SiGe (R3), under 7.5 GPa pressure / GAM / volume per atom: 18.5 A^3/atom
Ir₂CdAl (P4/mmm), with the lattice vectors of Ir₂ZnAl / HSE03 / lowest optical-branch frequency at the BZ center (negative for an imaginary mode): 128.7 1/cm
Pb₆S₅Te (C2/m) / AM05 / formation energy per atom: -0.44 eV/atom
La₂Ir₂GeSi (P4mm) / vdW-DF2 (remark: doubtful: it includes the strain energy of another functional's geometry) / formation energy per atom: -0.67 eV/atom
RbCdInBr₆ (P312) / r2SCAN meta-GGA / calculated Eg (direct): 3.255 eV
Heusler HfPd2Sn (Fm-3m) / TPSS / volume per atom: 17.6 A^3/atom
CdSn₂O₂Br₂ (C2/m) / DFT-LDA / volume per atom: 21.3 A^3/atom
InAl₄As₄Sb (I4̄m2) / LAK / volume per atom: 26.1 A^3/atom
CsOsF₆ (R3̄), uniaxial strain ∥ [11̄00]: -1.5% / DFT-LDA / net magnetization: 0.38 Bohr magnetons per atom
Mg5ZnTe6 (P-31m), -1% uniaxial strain along [0001] / HSE06 hybrid DFT / average strain perpendicular to the loading direction: 0.241 %
Ta₂NbRu₆Pt₃ (C2/m), under 8 GPa pressure / GGA-PBEsol / density of electronic states g(E) within roughly 0.4 eV on either side of the Fermi level: 0.701 states/eV per atom
MgHgSe₂ (P4̄m2) / GGA-PBEsol / highest zone-center phonon frequency of the computed cell: 278.0 1/cm
Ga4SnSb2Te (I-42m) / GGA-PBEsol / lowest optical-branch frequency at the BZ center (negative for an imaginary mode): 47.80 1/cm
Ru₂CoAl₄ (R3̄m) / r2SCAN+rVV10 / density of electronic states g(E) within roughly 0.2 eV on either side of the Fermi level: 0.489 states/eV per atom
TaVPt₆ (Cmmm), biaxial ε∥ = +2.4%, (001) plane / PBEsol+DMFT / calculated VBM–CBM gap: 0.00 eV
In₃Al₂P₂Sb₃ (R3m) / PET-OMAD-S (machine-learned potential) / formation energy per atom: -0.11 eV/atom
spinel MgV₂O₄, biaxial ε∥ = +1%, (001) plane / GGA-PBEsol (remark: not the ground state) / volume per atom: 10.4 A^3/atom; vs measured: unstrained MgV2O4 (Fd-3m): volume 10.66 Å³/atom (diffraction)
Sn₃C (R3̄m) / HSE06 hybrid DFT / density of electronic states g(E) within roughly 0.2 eV on either side of the Fermi level: 0.331 states/eV per atom
Ti₄IrAg (P4/mmm), under 2 GPa pressure / DFT-LDA / density of electronic states g(E) within roughly 0.2 eV on either side of the Fermi level: 0.547 states/eV per atom
Al₃As₂Sb (I4̄m2) / PBEsol+D3(BJ) (remark: doubtful) / conduction-band effective mass: 0.33 mₑ
Ta₃Cu (Pm3̄n) / DFT-LDA / lowest optical-branch frequency at the BZ center (negative for an imaginary mode): 72.42 1/cm
AlB₂P₂As (Imm2), biaxially strained by +1% in the (100) plane, cell otherwise fixed / LC-ωPBE / calculated Eg (direct): 6.051 eV
LuAlO₃ (Imma) / GGA-PBEsol / lowest optical-branch frequency at the BZ center (negative for an imaginary mode): 70.35 1/cm / mean clamped-ion dielectric constant: 4.225 / direction-averaged n(0): 2.056; vs measured: LuAlO3 (Pnma): refractive index 1.94 (single crystal, at 365 nm, Ce-activated)
HfTiWSn (P4mm) / PBEsol+DMFT / calculated VBM–CBM gap: 0.00 eV